First-principles data

When AgGaSe2 (P-4m2, No. 115) (+0.8% uniaxial strain along [110]) is calculated with HSE12, the calculated band gap is 1.2 eV. Experiment gives unstrained AgGaSe2 (I-42d) a band gap of 1.83 eV. When Ag5Li (Pmmm, No. 47) is calculated with MACE-MPA-0 (machine-learned potential), the shear modulus (Hill average) is 21.88 GPa, the Young's modulus (Hill average) is 59.27 GPa, the Poisson's ratio (Hill average) is 0.354, the longitudinal speed of sound in a polycrystal is 3.364 km/s, the transverse speed of sound in a polycrystal is 1.598 km/s and the elastic Debye temperature is 205.6 K. When Ag6CuIn4Ni (Cm, No. 8) is calculated with SevenNet-0 (machine-learned potential), the volume is 18 Å³ per atom. We ran GGA-PBEsol on Co4Ga3Hf (Im-3m, No. 229) and found that its energy of mixing from CoGa and CoHf in the Pm-3m structure is -12.50 meV/atom, its Poisson's ratio (Hill average) is 0.347, its longitudinal speed of sound in a polycrystal is 5.092 km/s, its transverse speed of sound in a polycrystal is 2.464 km/s and its elastic Debye temperature is 356.5 K. When Ag2S3Ti (Cmc21, No. 36) is calculated with r²SCAN, the electron effective mass is 0.93 electron masses. When HfO6SnZn2 (P21/c, No. 14) is calculated with B3LYP, the calculated band gap is 4.6 eV. When TaMoPtNi (Pmmm) is calculated with SCAN, the calculated band gap is 0.0 eV. When Hf3S2 (I4/mmm, No. 139) is calculated with rVV10, the lowest optical phonon at the zone centre (negative if imaginary) is 84.14 cm⁻¹.